| formula | symmetry | method | calculated E_gap [eV] | experiment |
|---|---|---|---|---|
| Be6SiO8 | #31 | hybrid DFT (HSE06) | 8.49 | - |
| alpha-PtO2 | #164 | r²SCAN+U | 1.72 | PtO2 (P-3m1): band gap = 1.3 eV (film, optical) |
| Hg2As3P | Pm | hybrid DFT (HSE06) | 0.00 | - |
| OF2 | Imm2 | hybrid DFT (HSE06) | 5.05 | - |
| Li2PdH4 | #64 | DFT (r2SCAN) | 0.00 | - |
| CdGeSe3 | #21 | hybrid DFT (HSE06) | 1.84 | - |
| KInW2O8 | P-3m1 | hybrid DFT (HSE06) | 6.28 | - |
| Ba4Y3AgAl4O15 | #186 | DFT (r2SCAN) | 3.52 | - |